Benchmark for Na2CaSiO4 (P213)

Density
- calculated, DFT-r2SCAN: 2.89 g/cm³
- measured: 2.79 g/cm³ (isometric)

Volume
- calculated, DFT-r2SCAN: 12.8 Å³/atom
- measured: 13.08 Å³/atom (diffraction)